{"compound": "ZnCu₂CaBa₂O₆", "space_group": "P4/mmm", "system": "(101) surface, slab thickness = 3.7 Å", "method": "DFT (PBEsol)", "theoretical band gap [eV]": 0.00}
{"compound": "triiron aluminide (Fe₃Al)", "space_group": "I4/mmm", "system": "(100) surface, slab thickness = 4.0 Å", "method": "DFT (PBEsol)", "mean nearest-neighbour distance [Å]": 2.372, "z_max − z_min of the slab's atomic positions [Å]": 2.562, "shortest interatomic distance [Å]": 2.266}
{"compound": "ZrS₂I₂", "space_group": "C2/m", "system": "neutral Zr-on-S antisite defect (site 1 of 2), simulation box of 30 atoms", "method": "r2SCAN+D3(BJ)", "net spin magnetisation per cell [μB]": 2, "highest spin moment of any atom [μB]": 0.904}
{"compound": "LaYBi2", "space_group": "R-3m", "system": "(11-20) surface, 11.3 Å film", "method": "r2SCAN+SOC", "specific surface energy [J m⁻²]": 0.99}
{"compound": "Ba8Pt2Pd3", "space_group": "C2/m", "system": "neutral Pt-on-Pd antisite (site 2 of 2), 26-atom cell", "method": "r2SCAN+SOC", "DOS within ~0.4 eV of EF [states/eV per atom]": 0.526}
{"compound": "HfGeN₂O", "space_group": "Cc", "method": "DFT (PBEsol)", "formation energy [eV/atom]": -1.26}
{"compound": "potassium tribromide (KBr₃)", "space_group": "P-1", "method": "DFT (PBEsol)", "a [Å]": 6.489, "b [Å]": 6.686, "c-axis lattice parameter [Å]": 8.109, "D_calc [g/cm³]": 3.116, "mean nearest-neighbour distance [Å]": 2.736, "shortest interatomic distance [Å]": 2.558}
{"compound": "Al₃N₂P", "space_group": "I-4m2", "system": "neutral Al vacancy (next to 4 N), 54-atom cell, μi = μi(pure element)", "method": "DFT (PBEsol)", "defect formation energy [eV]": 4.76}
{"compound": "Pd₄HfScSi₂", "space_group": "Amm2", "method": "DFT (PBEsol)", "DOS within ~0.4 eV of EF [states/eV per atom]": 0.473}
{"compound": "FeNaCs₂H₆", "space_group": "P-3m1", "system": "(11-20) surface, slab thickness = 12.3 Å", "method": "DFT (PBEsol)", "highest spin moment of any atom [μB]": 1.013}
{"compound": "CdRb₂F₂Cl₂", "space_group": "I4/mmm", "method": "PET-MAD-S 1.6 (machine-learned potential)", "lowest zone-center optical phonon frequency (negative if imaginary) [cm-1]": 57.78}
{"compound": "Cd₂RaP₂", "space_group": "I4/mmm", "system": "(101) surface, slab thickness = 12.2 Å", "method": "sX-LDA", "theoretical lowest direct bandgap [eV]": 0.824}
{"compound": "TaHfSe₂Te₂", "space_group": "P2/m", "system": "Bi-for-Hf substitution, 1 in every 4 substituted", "method": "DFT (PBEsol)", "DOS within ~0.4 eV of EF [states/eV per atom]": 0.419}
{"compound": "RhNiF₆", "space_group": "R-3", "system": "(10-10) surface, slab thickness = 4.3 Å", "method": "HSE06 hybrid DFT", "remark": "doubtful: this k-mesh is coarse for a metal", "VBM depth below vacuum [eV]": 8.38}
{"compound": "ScAlN2", "space_group": "P3m1", "system": "(11-20) surface, 5.0 Å film", "method": "mBEEF", "remark": "doubtful: it includes the strain energy of another functional's geometry", "specific surface energy [J m⁻²]": 1.65}
{"compound": "PdSeS", "space_group": "P3m1", "method": "vdW-DF-C09", "theoretical band gap [eV]": 0.00, "experiment": "PdSeS (alloy, Pbca): band gap 0.65 eV"}
{"compound": "HPN₂", "space_group": "P2₁2₁2₁", "system": "(100) surface, slab thickness = 9.3 Å", "method": "HISS", "VBM depth below vacuum [eV]": 7.06}
{"compound": "CuNi₃CaB", "space_group": "P6/mmm", "method": "DFT-LDA", "DOS within ~0.4 eV of EF [states/eV per atom]": 0.379}
{"compound": "V₂WNbO₈", "space_group": "Cm", "system": "N-for-O substitution (site 4 of 8), 1 in every 24 substituted", "method": "r2SCAN+rVV10", "DOS within ~0.4 eV of EF [states/eV per atom]": 0.235, "spin polarization around the Fermi energy [%]": 78.80, "net spin magnetisation per cell [μB]": 13.91, "highest spin moment of any atom [μB]": 1.726}
{"compound": "Pd₅Ti₂", "space_group": "C2/c", "system": "(001) surface, slab thickness = 3.5 Å", "method": "r2SCAN meta-GGA", "specific surface energy [J m⁻²]": 1.91}
{"compound": "GaAuCa₂", "space_group": "P4/mmm", "system": "neutral Ga vacancy, simulation box of 32 atoms", "method": "DFT (PBEsol)", "DOS within ~0.4 eV of EF [states/eV per atom]": 0.584}
{"compound": "TiHf₂Se₃Te₃", "space_group": "P3m1", "system": "neutral Te vacancy (site 1 of 3), simulation box of 36 atoms", "method": "r2SCAN+D3(BJ)", "DOS within ~0.4 eV of EF [states/eV per atom]": 0.321}
{"compound": "Cs2As3", "space_group": "Fmmm", "system": "neutral F interstitial, 30-atom cell, Cs-rich", "method": "MS1", "remark": "doubtful: it includes the strain energy of another functional's geometry", "defect formation energy [eV]": -3.07}
{"compound": "Sn₂Ca₄S₃O₅", "space_group": "Pm", "method": "DFT-LDA", "theoretical band gap [eV]": 0.59}
{"compound": "AlIr₂Mo", "space_group": "P4/mmm", "method": "rev-vdW-DF2", "DOS within ~0.2 eV of EF [states/eV per atom]": 0.310, "mean Fermi velocity ⟨vF⟩ [10⁵ m/s]": 6.709}
{"compound": "Sr2Sb", "space_group": "I4/mmm", "system": "Ga substituting for Sb, 1 in 10", "method": "r2SCAN meta-GGA", "remark": "doubtful: the cells may be in different spin or electronic states, so their differences needn't come from the stated change", "a [Å]": 5.020, "c-axis lattice parameter [Å]": 17.94, "doped-site bond distance d_avg, averaged over the 9 nearest neighbours [Å]": 3.499, "change in average atomic volume [%]": -0.440}
{"compound": "NbTa₂P₃", "system": "(10-10)-oriented film, thickness ≈ 10 Å, indexed as {11-20} in the underlying hexagonal cell, Mo substituted for the outermost Ta", "method": "DFT (PBEsol)", "DOS within ~0.2 eV of EF [states/eV per atom]": 0.624}
{"compound": "BiSnAg", "space_group": "I4mm", "system": "(110) surface, slab thickness = 11.9 Å", "method": "PET-OMAD-S (machine-learned potential)", "specific surface energy [J m⁻²]": 0.42}
{"compound": "UAsTe", "space_group": "P4/nmm", "method": "DFT (PBEsol)", "formation energy [eV/atom]": -0.57}
{"compound": "AlGaYLa", "space_group": "F-43m", "system": "Ge-for-Al substitution, 1 in every 16 substituted", "method": "DFT (PBEsol)", "ΔE_sub [eV]": -0.82}
{"compound": "ZrW4Mo5", "space_group": "P4/mmm", "system": "(110) surface, 6.7 Å film", "method": "r2SCAN meta-GGA", "specific surface energy [J m⁻²]": 3.07}
{"compound": "RuSeTe", "space_group": "P2₁/c", "system": "(010) surface, slab thickness = 12.3 Å", "method": "LAK", "remark": "doubtful: it includes the strain energy of another functional's geometry", "specific surface energy [J m⁻²]": 0.84}